First-principles data

With DFT (r2SCAN), we obtain for a 2D sheet of Sn4HfSSe9 a lattice parameter a of 3.805 Å, a b-axis length of 16.66 Å and a thickness between the outermost atoms of 3.338 Å.
With r2SCAN+SOC, we obtain for a (10-11) slab of Au2Ti2C (space group No. 166) (thickness t = 7.9 Å) (remark: doubtful) a mean density of states in a window of roughly ±0.2 eV centred on E_F of 0.632 states/eV per atom.
With hybrid DFT (HSE06), we obtain for a (11-20) slab of Al2Ni3PdHf2 (space group No. 156) (thickness t = 10.2 Å) a WF of 4.34 eV.
Calculations on SiBi3O7 (space group No. 173) with DFT (r2SCAN) yield a mean density of states in a window of roughly ±0.4 eV centred on E_F of 0.385 states/eV per atom.
With r2SCAN+D3(BJ)-ATM, we obtain for SnZnO3 (space group No. 155) a calculated largest energy gap near the Fermi level of 1.903 eV and a calculated energy of the lowest unoccupied state relative to the highest occupied state of 1.903 eV. When SnZnO3 (R-3) is measured, the band gap is 3.7 eV (powder, optical absorption).
Calculations on α-LiGaO2 (space group R-3m) with DFT-PBEsol yield an atomic volume of 8.9 Å3/atom. In experiments on LiGaO2 (Pna21), the volume is 10.75 Å³/atom (diffraction).
With DFT-PBEsol, we obtain for Mo2WSi6 (space group No. 69) a Θ_D (elastic) of 701.4 K.
Calculations on CdMo11Ir4 (space group I41/amd) (far pair) with PET-OMat-S (machine-learned potential) yield an E_int of the pair (< 0 for attraction) of 0.558 eV.
With DFT-PBEsol, we obtain for a neutral S vacancy (site 6 of 6) in a sheet of TaSn3S6Se2 (36-atom cell) a WF of 5.17 eV.
With EAM (force field), we obtain for TiW5PtAl (space group Pmm2) an atomic volume of 16.9 Å3/atom.
With hybrid DFT (HSE06), we obtain for NiCO5 (space group No. 1) (remark: doubtful: the run may have ended in a false, metastable or unconverged electronic or spin state) a net spin moment of 0.29 μ_B/atom.
Calculations on an In_Sn center in Heusler SnNi2Nb (1 out of 8) with optPBE-vdW yield a mean density of states in a window of roughly ±0.4 eV centred on E_F of 0.663 states/eV per atom.
With DFT-PBEsol, we obtain for Sc2Ge2Te5 (space group Cm) an isotropic aggregate V_S of 2.220 km s⁻¹ and a Θ_D (elastic) of 241.6 K.
With DFT-PBEsol, we obtain for Zn5Sc4Lu2Si (space group No. 12) a calculated energy gap of 0.00 eV.
With DFT (LDA), we obtain for As substituting for Ti in 1T-TiSe2 (space group P-3m1) (1 in 9) (remark: doubtful: it includes the strain energy of another functional's geometry) a substitution energy E_sub of 3.54 eV.
Calculations on a (001) slab of Pt2W (space group No. 63) (thickness t = 11.3 Å) with MVS yield a mean density of states in a window of roughly ±0.2 eV centred on E_F of 0.465 states/eV per atom.
With DFT-PBEsol, we obtain for MnAu5Cu6 (space group Immm) a mean density of states in a window of roughly ±0.4 eV centred on E_F of 0.345 states/eV per atom, a spin polarisation in the vicinity of the Fermi level of -19.28 %, a polycrystalline shear modulus in the Voigt-Reuss-Hill approximation of 48.82 GPa, a Hill Young's modulus E_H of 133.3 GPa, a maximum local spin moment of 3.733 μ_B and a ν_VRH of 0.366.
With rVV10, we obtain for a 2D sheet of ZrHf2S4Se2 (space group No. 5) (1-layer) (remark: doubtful) an effective mass of electrons of 0.44 m_0.
With DFT-PBEsol, we obtain for Sc3SiSe2 (space group No. 71) a mean density of states in a window of roughly ±0.2 eV centred on E_F of 0.321 states/eV per atom.
With hybrid DFT (HSE06), we obtain for a (10-10) slab of VCsI3 (space group No. 194) (thickness t = 20.7 Å) (remark: not the ground state) a net spin moment of 0.60 μ_B/atom.
Calculations on the (111) surface of Ag3ZnIn8 (space group Pm-3m) (7.5 Å film) with DFT-PBEsol yield a WF of 4.03 eV.
With DFT (r2SCAN), we obtain for GaSbO4 (space group No. 12) an E_form of -1.72 eV per atom.
Calculations on a (001) slab of SrHN (space group No. 63) (thickness t = 8.1 Å) with hybrid DFT (HSE06) yield a calculated lowest direct bandgap of 2.264 eV.
With DD-r2SCANH, we obtain for a Cr_Al (q = 0) center in AlCrMnO4 (space group No. 74) (calculated in a cell of 28 atoms) a calculated largest energy gap near the Fermi level of 4.287 eV, a calculated energy of the lowest unoccupied state relative to the highest occupied state of 4.287 eV, a cell spin magnetic moment of 5 μ_B and a maximum local spin moment of 4.232 μ_B.
Calculations on SrBiO2Br (space group P21/m) with DFT (r2SCAN) yield a calculated largest energy gap near the Fermi level of 3.980 eV and a calculated energy of the lowest unoccupied state relative to the highest occupied state of 3.980 eV.
With hybrid DFT (HSE06), we obtain for Sc substituting for Mg in MgMoN2 (space group P63/mmc) (25% Sc) (remark: doubtful) a calculated largest energy gap near the Fermi level of 0.563 eV.
Calculations on a Cu_Li center in InMgLi2 (space group No. 225) (1 out of 16) with DFT-PBEsol yield a mean density of states in a window of roughly ±0.4 eV centred on E_F of 0.284 states/eV per atom.
With DFT-PBEsol, we obtain for a (001) slab of AgS2 (space group No. 205) (thickness t = 15.3 Å) a WF of 5.17 eV.
Calculations on a Vac_Mo (q = 0) center (site 1 of 2) in Mo4NbTaP6 (space group No. 187) (calculated in a cell of 48 atoms) with DFT-PBEsol yield a mean density of states in a window of roughly ±0.4 eV centred on E_F of 0.415 states/eV per atom.
With DFT (r2SCAN), we obtain for Al5Cu2NiCoRu (space group No. 38) a net spin moment of 0.05 μ_B/atom.
Calculations on a C_N center (site 2 of 2) in CrHf4N3 (space group No. 194) (16.7% C-doped) with hybrid DFT (HSE06) yield a maximum local spin moment of 3.350 μ_B.
With PET-OMat-S (machine-learned potential), we obtain for a Vac_S (q = 0) center (next to 1 Al, 2 Cr and 1 Zn) in AlCrZnS4 (space group No. 74) (relative to the pure elements, supercell of 28 atoms) a formation energy of 3.23 eV.